Computed values

DFT-r2SCAN predicts that BeMgAs (P4/nmm) has a V/N of 17.4 Å^3/atom.
DFT-r2SCAN predicts that Mo<sub>2</sub>LaRbO<sub>8</sub> (P4/nnc) has a V/N of 16.4 Å^3/atom.
r2SCAN+rVV10 gives Ga<sub>2</sub>Se<sub>3</sub> (R3m) a V/N of 23.4 Å^3/atom. When Ga2Se3 (Cc) is measured, the volume is 24.56 Å³/atom (diffraction).
DFT-r2SCAN predicts that KAcO2 (P63/mmc) has a V/N of 20.3 Å^3/atom.
rev-vdW-DF2 gives BiSrI (P4/nmm) a V/N of 35.2 Å^3/atom.
DFT-r2SCAN predicts that Be<sub>2</sub>Ni<sub>3</sub>Mg (P4/mmm) has a V/N of 10.3 Å^3/atom.
DFT-r2SCAN predicts that K<sub>3</sub>TeO<sub>4</sub>F (P-43m) has a V/N of 20.2 Å^3/atom.
r2SCAN+rVV10 predicts that AuAgCs<sub>2</sub>Br<sub>6</sub> (I4/mmm) has a V/N of 32.8 Å^3/atom.
DFT-r2SCAN predicts that Be<sub>2</sub>OsNi (Fm-3m) has a V/N of 9.8 Å^3/atom.
DFT-r2SCAN predicts that Cd<sub>2</sub>LaTlSe<sub>4</sub> (P-3m1) has a V/N of 30.8 Å^3/atom.
DFT-HSE06 predicts that ordered Sn<sub>0.5</sub>Ge<sub>0.5</sub>O<sub>2</sub> (I-4) has a V/N of 19.5 Å^3/atom.
DFT-PBEsol gives SrTl3 (Pm-3m) a V/N of 29.0 Å^3/atom.